Computed values

Q: What does r²SCAN give for TiZr2HfO8 (space group Cmm2)?
A: The theoretical direct gap Eg,dir is 3.009 eV.

Q: What does HSE give for wurtzite GaAs (space group P63mc)?
A: The theoretical direct gap Eg,dir is 1.012 eV.
When GaAs (zincblende, F-43m) is measured, the band gap is 1.43 eV.

Q: What does GW (G0W0 from PBE) give for TaLuO4 (space group P-4m2) (remark: doubtful)?
A: The theoretical direct gap Eg,dir is 2.407 eV.

Q: What does GGA-PBE give for Hf2SnZrSi4O16 (space group Immm) (-3.6% biaxial (001) strain at constant perpendicular cell length)?
A: The theoretical direct gap Eg,dir is 2.429 eV.

Q: What does GGA-PBEsol give for AlGaInAs3 (space group Imm2)?
A: The theoretical direct gap Eg,dir is 0.435 eV.

Q: What does GGA-PBEsol give for GaAlSc2N4 (space group P3m1) (uniaxial strain ∥ [1-100]: -1.2%)?
A: The theoretical direct gap Eg,dir is 2.336 eV.

Q: What does DFT-LDA give for As4S3Te3 (space group R3m)?
A: The theoretical direct gap Eg,dir is 0.186 eV.

Task: estimate the GW (G0W0 from PBE) result for NaCl-type CsCl.
Answer: theoretical direct gap Eg,dir 7.565 eV
Experimentally, CsCl (Pm-3m) has a band gap of 8.3 eV.

Task: estimate the GGA-PBE result for Cd2PbSSe2 (space group P-3m1) (+2.4% (0001) biaxial strain).
Answer: theoretical direct gap Eg,dir 0.752 eV

Task: estimate the GGA-PBEsol result for GaIn3P4 (space group Amm2) (+3.38% shear, axes [100] and [010]).
Answer: theoretical direct gap Eg,dir 0.482 eV
In the lab, In0.75Ga0.25P (P63mc) shows a band gap of 1.6 eV (nanostructure, 10 K, photoluminescence assigned to band-to-band emission).

Q: What does GGA-PBE give for AlIn2Sb3 (space group P3m1) (same cell size and shape as Ga2AlSb3)?
A: The theoretical direct gap Eg,dir is 0.449 eV.

Q: What does HSE give for BaGeF6 (space group R-3m) (+2.4% biaxial (0001) strain at constant perpendicular cell length)?
A: The theoretical direct gap Eg,dir is 7.830 eV.

Task: estimate the HSE06@PBE result for GaAgSr2O4 (space group P4/mmm) (+1.5% shear, axes [110] and [001]).
Answer: theoretical direct gap Eg,dir 3.249 eV

Task: estimate the HSE06@PBE result for AlGa3O6 (space group Cm).
Answer: theoretical direct gap Eg,dir 4.649 eV
When Al0.5Ga1.5O3 (alloy, monoclinic beta, C2/m) is measured, the band gap is 5.15 eV (film, XPS energy loss onset).

Q: What does GGA-PBEsol give for ZnF2 (space group Fm-3m)?
A: The theoretical direct gap Eg,dir is 3.882 eV.
As measured, ZnF2 (P42/mnm) has a band gap of 7.0 eV.

Task: estimate the rev-vdW-DF2 result for Sr2H2ClBr (space group P4mm) (+6.75% shear, axes [110] and [001]).
Answer: theoretical direct gap Eg,dir 3.911 eV

Q: What does B3PW91 give for In4As3P (space group P-43m)?
A: The theoretical direct gap Eg,dir is 0.823 eV.

Task: estimate the PBE0 result for AlF3 (space group Pm-3m).
Answer: theoretical direct gap Eg,dir 11.60 eV
Experimentally, AlF3 (R-3c) has a band gap of 11.0 eV (approximate value).

Q: What does GGA-PBE give for AlGa2NP2 (space group Imm2)?
A: The theoretical direct gap Eg,dir is 0.356 eV.

Q: What does rev-vdW-DF2 give for SnGe3SSe3 (space group Pm) (+3.6% uniaxial strain along [010], other dimensions held)?
A: The theoretical direct gap Eg,dir is 0.798 eV.

Task: estimate the r²SCAN result for NbTaO5 (space group C2/m) (uniaxial strain ∥ [010]: -1.2%).
Answer: theoretical direct gap Eg,dir 2.747 eV

Task: estimate the r²SCAN result for In2PSb (space group P-4m2) (remark: doubtful: the gap is so narrow that the bands may be crossed or inverted).
Answer: theoretical direct gap Eg,dir 0.072 eV

Q: What does r²SCAN give for Ba2CaTi3O9 (space group Cmmm) (+2.4% shear strain between [001] and [100])?
A: The theoretical direct gap Eg,dir is 2.274 eV.

Task: estimate the GGA-PBE result for ZrSiC2 (space group P3m1) (+1% (0001) biaxial strain).
Answer: theoretical direct gap Eg,dir 0.869 eV

Q: What does mBJ give for Zr2SnSrO6 (space group Pmm2)?
A: The theoretical direct gap Eg,dir is 3.619 eV.

Task: estimate the PBE0@PBE result for LiNbO3-type TaLiO3 (uniaxial strain ∥ [11-20]: +0.5%).
Answer: theoretical direct gap Eg,dir 6.330 eV
In experiments on unstrained TaLiO3 (R3c), the smallest direct gap is 4.9 eV (298 K).

Task: estimate the PBE0@PBE result for ZnMgO2 (space group P4/mmm) (+3% (001) biaxial strain).
Answer: theoretical direct gap Eg,dir 4.897 eV
In the lab, ZnMgO2 (alloy, P63mc) shows a band gap of 4.5 eV (film).

Task: estimate the B3LYP result for SnCdO3 (space group Cm).
Answer: theoretical direct gap Eg,dir 0.461 eV
Experimentally, SnCdO3 (Pnma) has an optical gap of 3.0 eV (at an unstated temperature).

Task: estimate the optB88-vdW result for hexagonal CrSi2 (pressurized to 4.5 GPa).
Answer: theoretical direct gap Eg,dir 0.599 eV
In experiments on CrSi2 (P6222) at ambient pressure, the smallest direct gap is 0.67 eV (optical absorption).

Task: estimate the B3PW91 result for InN.
Answer: theoretical direct gap Eg,dir 0.961 eV
Experimentally, InN (P63mc) has a band gap of 0.7 eV (wurtzite, 298 K, approximate).

Task: estimate the GGA-PBE result for GeSn5N8 (space group I-4).
Answer: theoretical direct gap Eg,dir 0.268 eV

Task: estimate the GW (G0W0 from PBE) result for zinc-blende CdSe (space group F-43m).
Answer: theoretical direct gap Eg,dir 1.114 eV
In the lab, it shows a band gap of 1.7 eV (zincblende, 300 K).